DFT results

NaIr2As2 (I4/mmm) by r²SCAN+rVV10 -> V/N 19.4 Å³ per atom
rhombohedral LaFeO3 (R-3c) by PBE+U -> V/N 12.5 Å³ per atom; vs measured: LaFeO3 (Pnma): volume = 12.11 Å³/atom (diffraction)